r2SCAN gives monoclinic LuBiO$_{4}$ in No. 15 a volume of 12.7 Å³/atom.
RPA@r2SCAN predicts that tetragonal Mg$_{2}$ScPd$_{3}$ in No. 123 has a ΔH$_{f}$ of -0.81 eV per atom.
PBEsol gives hexagonal AlCu in No. 191 (-1.2% uniaxial strain along [1-100]) (remark: doubtful: the k-mesh, or the interpolation on it, may be too coarse; without LO-TO splitting) a highest Γ-point phonon frequency of 362 cm⁻¹.
LDA gives tetragonal Ag$_{2}$Au in No. 139 a near-Fermi-level density of states (DOS, window half-width ≈ 0.2 eV) of 0.271 states/eV per atom and a Fermi-surface average of v$_{F}$ of 12.13 10⁵ m/s.
MS2 gives orthorhombic Sc$_{2}$InYN$_{4}$ in No. 65 a calculated bandgap of 1.07 eV.
PBEsol on HSE06 bands + SOC predicts that half-Heusler HfPtGe (+0.8% biaxial strain in the (111) plane) has an isotropic average of the electron mobility at room temperature of 62.98 cm²/Vs, an average electron mobility in the strained plane at room temperature of 65.14 cm²/Vs, an electron mobility μ$_{⊥}$ (perpendicular to the strained plane, T = 300 K) of 58.67 cm²/Vs, a one-third of the trace of the hole mobility tensor at room temperature of 274.4 cm²/Vs, a hole mobility at room temperature averaged over directions in the strained plane of 178.2 cm²/Vs and a μ$_{p}$ normal to the strained plane at room temperature of 466.8 cm²/Vs.
PBEsol predicts that monoclinic Mg$_{2}$Sn$_{2}$P$_{3}$As in No. 5 (+1.5% biaxial strain in the (001) plane) (remark: without LO-TO splitting) has a highest Γ-point phonon frequency of 346 cm⁻¹.
DD-r2SCANH gives NaInSe2 in C2 a calculated bandgap of 2.28 eV.
r2SCAN gives B2 FeSi (at 6 GPa) (remark: without LO-TO splitting) a highest Γ-point phonon frequency of 359 cm⁻¹. Experiment gives FeSi (cubic B20, P213) at ambient pressure a highest zone-centre phonon of 436 cm⁻¹ (Raman scattering).
MACE-MPA-0 (machine-learned potential) gives Mn3PdC in Pm-3m (remark: not the ground state) a lowest zone-center optical phonon frequency (negative if imaginary) of 130.6 cm⁻¹.
PBEsol gives hexagonal Zr$_{4}$Al$_{3}$ in No. 191 a calculated bandgap of 0.00 eV. In the lab, it shows a band gap of 0 eV (metallic, no gap).
HSE06 predicts that rhombohedral B$_{5}$Bi$_{2}$As$_{2}$Sb in No. 160 (+2% biaxial strain in the (0001) plane, other dimensions held) has a calculated min. direct gap of 0.820 eV.
HSE06 gives cubic Cs$_{2}$CdZnF$_{6}$ in No. 225 a volume of 16.7 Å³/atom.
HSE06 gives orthorhombic SrO$_{2}$ in No. 63 a calculated bandgap of 4.41 eV.
r2SCANh predicts that rhombohedral PdNiF$_{6}$ in No. 148 (+2.25% shear strain between [0001] and [11-20]) has a calculated bandgap of 2.92 eV.
PBEsol gives orthorhombic Ta$_{2}$NbAsB$_{2}$ in No. 38 (on the lattice of Ta2NbAsP2) (remark: without LO-TO splitting) a highest Γ-point phonon frequency of 424 cm⁻¹.
PBEsol predicts that A15 Cr$_{3}$Ge (-3% biaxial strain in the (001) plane) has a volume of 11.1 Å³/atom.
HSE06 gives Sc3In2Al2N7 in R-3m (-2% biaxial strain in the (0001) plane) a calculated bandgap of 1.55 eV.
HSE06 predicts that cubic Sn$_{7}$C in No. 215 has a volume of 29.4 Å³/atom.
PBEsol predicts that trigonal Cd$_{3}$Zn$_{3}$S$_{4}$Se$_{2}$ in No. 156 has a volume of 23.0 Å³/atom.
PBEsol+SOC gives α′-CoFe a near-Fermi-level density of states (DOS, window half-width ≈ 0.4 eV) of 0.915 states/eV per atom, a maximum local spin moment of 2.740 μB and a max. abs. orbital moment on a single atom of 0.069 μB. Experimentally, it has an ordered moment of 3 μB (CuZn type, for Fe, ordered state).
r2SCAN gives hexagonal ZrRu$_{6}$P$_{4}$ in No. 187 a room-temperature resistivity of 60.3 μΩ cm.
PBEsol gives monoclinic Ta$_{2}$VFe$_{2}$Co in No. 12 a ΔH$_{f}$ of -0.29 eV per atom.
SevenNet-0 (machine-learned potential) gives tetragonal AlBaPdSi2 in I-4m2, tetragonal a lowest zone-center optical phonon frequency (negative if imaginary) of -36.02 cm⁻¹.